PET-MAD-S 1.6+D3(BJ) (machine-learned potential) gives Ga2TeSe (P-6m2) (at 4 GPa) a lowest zone-center optical phonon frequency (negative if imaginary) of 32.12 cm-1.
GGA-PBEsol gives tetragonal PbTiO3 (P4mm) (-1.5% biaxial strain in the (110) plane) a lowest zone-center optical phonon frequency (negative if imaginary) of 82.08 cm-1, an average high-frequency dielectric constant of 7.391 and an isotropically averaged refractive index n(λ → ∞) of 2.719. Experiment gives unstrained PbTiO3 (P4mm) an electronic permittivity of 6.25 and a refractive index of 2.6977 (at 589 nm).
PET-MAD-S 1.6 (machine-learned potential) predicts that GeN4Sn2 (P21/m) has a lowest zone-center optical phonon frequency (negative if imaginary) of 63.37 cm-1.
MACE-MPA-0 (machine-learned potential) predicts that LaMgO4Y (I4mm) has a lowest zone-center optical phonon frequency (negative if imaginary) of -98.85 cm-1.
PET-OMat-S (machine-learned potential) gives CoW15 (Pm-3m) a lowest zone-center optical phonon frequency (negative if imaginary) of 110.9 cm-1.
GGA-PBE predicts that Ni2Ta (I4/mmm) (at a pressure of 5 GPa) (remark: doubtful: differences from other cells or methods may come from unequal k-meshes, smearings or other settings) has a lowest zone-center optical phonon frequency (negative if imaginary) of 176.9 cm-1.
LDA predicts that NiAs-type NiTe (P63/mmc) (-1.5% biaxial strain in the (0001) plane) has a lowest zone-center optical phonon frequency (negative if imaginary) of 119.4 cm-1.
GGA-PBE predicts that ordered Ta0.5Nb0.5W (F-43m) (at a pressure of 3 GPa) has a lowest zone-center optical phonon frequency (negative if imaginary) of 162.5 cm-1.
GGA-PBE gives 4H-silicon carbide (P63mc) (at a pressure of 15 GPa) a lowest zone-center optical phonon frequency (negative if imaginary) of 190.2 cm-1 and an average high-frequency dielectric constant of 6.978. Experimentally, SiC (4-layer polytype, P63mc) at ambient pressure has an electronic permittivity of 6.56 (in the basal plane, long-wavelength limit of Cauchy fit to measured indices).
GGA-PBEsol predicts that GaAlN2 (P3m1) has a lowest zone-center optical phonon frequency (negative if imaginary) of 181.3 cm-1, an average high-frequency dielectric constant of 5.127, an isotropically averaged refractive index n(λ → ∞) of 2.264 and a birefringence n∥ − n⊥ relative to the optic axis of 0.037. Measurements on Al0.5Ga0.5N (alloy, P63mc) find an electronic permittivity of 4.4 (film, in the basal plane, infrared ellipsometry).
LDA predicts that ordered Hg0.5Cd0.5Se0.5Te0.5 (Pmm2) (with the lattice vectors of HgZnSeTe) has a lowest zone-center optical phonon frequency (negative if imaginary) of -28.78 cm-1.
GGA-PBE predicts that cubic calcium titanate (Pm-3m) (at a pressure of 1.5 GPa) has a lowest zone-center optical phonon frequency (negative if imaginary) of -141.4 cm-1.
MACE-MPA-0 (machine-learned potential) gives HfNbO8Si2 (P-4m2) a lowest zone-center optical phonon frequency (negative if imaginary) of -167.3 cm-1.
Stillinger-Weber (force field) predicts that ordered HgS0.5Se0.5 (P3m1) ((0001)-plane biaxial strain: -3.6%, cell clamped out of plane) has a lowest zone-center optical phonon frequency (negative if imaginary) of 49.50 cm-1.
GGA-PBEsol gives ordered Si0.5Ge0.5 (P63mc) (biaxially strained by -1.5% in the (11-20) plane) a lowest zone-center optical phonon frequency (negative if imaginary) of 49.11 cm-1.
GGA-PBE predicts that ordered Ga0.5Al1.5S3 (R3) (biaxially strained by +0.8% in the (0001) plane) has a lowest zone-center optical phonon frequency (negative if imaginary) of 107.0 cm-1, an average high-frequency dielectric constant of 8.079, an isotropically averaged refractive index n(λ → ∞) of 2.842 and a birefringence n∥ − n⊥ relative to the optic axis of 0.034.
PET-OMat-S (machine-learned potential) predicts that Ga2BAsSb2 (Imm2) has a lowest zone-center optical phonon frequency (negative if imaginary) of 52.38 cm-1.
GGA-PBEsol predicts that CGeMg4 (P4/mmm) has a lowest zone-center optical phonon frequency (negative if imaginary) of 102.9 cm-1.
PET-MAD-S 1.6 (machine-learned potential) gives a freestanding sheet of ordered AlSe0.5S0.5 a lowest zone-center optical phonon frequency (negative if imaginary) of 75.55 cm-1.
AM05 predicts that BBr2O3RbZn2 (R32) has a lowest zone-center optical phonon frequency (negative if imaginary) of 32.27 cm-1.
LDA predicts that As2LiSn2 (R-3m) has a lowest zone-center optical phonon frequency (negative if imaginary) of 48.12 cm-1.
GGA-PBE predicts that Pb2SnTiO6 (P4mm) has a lowest zone-center optical phonon frequency (negative if imaginary) of 20.62 cm-1, an average high-frequency dielectric constant of 6.201, an isotropically averaged refractive index n(λ → ∞) of 2.490 and a birefringence n∥ − n⊥ relative to the optic axis of -0.097.
Stillinger-Weber (force field) gives wurtzite cadmium selenide (biaxially strained by +1.5% in the (0001) plane) a lowest zone-center optical phonon frequency (negative if imaginary) of 73.38 cm-1.
PET-OMat-S (machine-learned potential) predicts that MoN6Nb2Ti3 (P4/mmm) has a lowest zone-center optical phonon frequency (negative if imaginary) of -207.6 cm-1.